formula	symmetry	system	expt.	theory	calculated band gap [eV]
trigonal CuBi2InSe5	P3m1	-	-	rVV10	0.0
chalcopyrite LiGaTe2	I-42d	-	band gap = 2.41 eV	PBE+D3(BJ)	1.6
orthorhombic SnGeS2	Pmc2_1	-	-	GW (G0W0@PBE)	1.2
cubic SnSe	Fm-3m	at the lattice parameters of BiSe	unstrained SnSe (orthorhombic distorted rocksalt): band gap = 0.9 eV	LAK	0.3
orthorhombic In2PSb	C222	at the lattice parameters of In2AsSb	-	PBE	0.0
Pt3Ag	Cmmm	-1.5% uniaxial strain along [001]	-	PBEsol	0.0
trigonal CsAgCl2	P-3m1	-	CsAgCl2 (Cmcm): optical gap = 4.38 eV (powder, indirect, microcrystals grown with NaCl additive (Na/Ag = 0.5), Tauc plot)	HSE06@PBE	4.1
ZrWC	Fmmm	-	-	LDA	0.0
rhombohedral Zr2CO	R-3m	pressurized to 7.5 GPa	-	PBEsol	0.0
monoclinic Ge2SiN4	Cc	[010]–[001] shear strain: +2.25%	-	AM05	2.7
trigonal Ga2AlAs3	P3m1	+3% (0001) biaxial strain, out-of-plane dimension fixed	-	r²SCAN+rVV10	0.7
rhombohedral SrBi2SnO6	R32	-	-	HSE06@PBE	1.5
Sb2O3	Fdd2	on the lattice of Au2O3	unstrained Sb2O3 (senarmontite, Fd-3m): band gap = 4.2 eV	PBEsol	0.6
hexagonal MoTi2C2Si	P-6m2	-	-	AM05	0.0
tetragonal TiFePdSi2	I-4m2	-	-	r²SCAN	0.0
CdZnNI	R3m	on the lattice of MgZnNI	-	PBE	0.0